Formula	Symmetry	Case	Theory	Remark	ω_max(Γ) [cm^-1]	measured
wurtzite GaAs	P63mc	+3.6% uniaxial strain along [0001]	PBEsol	without LO-TO splitting	260	GaAs (P63mc): highest zone-centre phonon = 267 cm⁻¹ (nanostructure, Raman scattering at room temperature)
rock-salt lithium fluoride	-	-	PBE+D3(BJ)	doubtful; without LO-TO splitting	288	highest zone-centre phonon = 305.2 cm⁻¹
InBNAs	R3m, no. 160	keeping the GaBNAs lattice	LDA	without LO-TO splitting	1114	-
InGaS2	P63mc, no. 186	-	r2SCAN+rVV10	without LO-TO splitting	330	-